Computed values

With RPBE, we obtain for W5Co (space group #65) (under 7.5 GPa pressure) an average volume per atom of 15 Å^3/atom. With MACE-MPA-0 (machine-learned potential), we obtain for norsethite BaMgC2O6 (space group #167) an average volume per atom of 13 Å^3/atom. As measured, BaMgC2O6 (R32) has a volume of 12.19 Å³/atom (diffraction). With Stillinger-Weber (force field), we obtain for Zn5SSe2Te2 (space group #160) (+1.2% uniaxial deformation along [11-20]) an average volume per atom of 25 Å^3/atom. With PET-OMat-S (machine-learned potential), we obtain for VTi2ZrN4 (space group #10) (biaxially strained by +2% in the (010) plane) an average volume per atom of 10 Å^3/atom. With WC, we obtain for ordered Sn0.5Ge0.5 (space group #194) an average volume per atom of 25 Å^3/atom. Calculations on Zr2Ti2Si3Ge (space group #6) (biaxially strained by -1.2% in the (100) plane) with DFT-PBE yield an average volume per atom of 17 Å^3/atom. With PBE+D3(BJ), we obtain for alpha-SnO (biaxially strained by -1.6% in the (001) plane) an average volume per atom of 17 Å^3/atom. Experiment gives unstrained SnO (P4/nmm) a volume of 17.46 Å³/atom (diffraction). With DFT-PBE, we obtain for ScBN2 (space group C2/m) (-1.2% biaxial strain in the (001) plane) an average volume per atom of 9 Å^3/atom. Calculations on PtSn4 (space group Ccce) (+0.5% biaxial strain in the (001) plane) with DFT-PBEsol yield an average volume per atom of 23 Å^3/atom. Experiment gives unstrained PtSn4 (Ccce) a volume of 23.39 Å³/atom (diffraction). With DFT-PBEsol, we obtain for Mn2ZnO4 (space group I41/a) (remark: not the ground state) an average volume per atom of 11 Å^3/atom. When Mn2ZnO4 (I41/amd) is measured, the volume is 10.80 Å³/atom (diffraction). With non-SCC DFTB (tight binding), we obtain for high quartz (SiO2) (under 5 GPa pressure) an average volume per atom of 13 Å^3/atom. In experiments on SiO2 (P6222) at ambient pressure, the volume is 13.23 Å³/atom (diffraction). With PBE+D3(BJ), we obtain for ordered In0.5Ga0.5Se (space group #6) an average volume per atom of 27 Å^3/atom.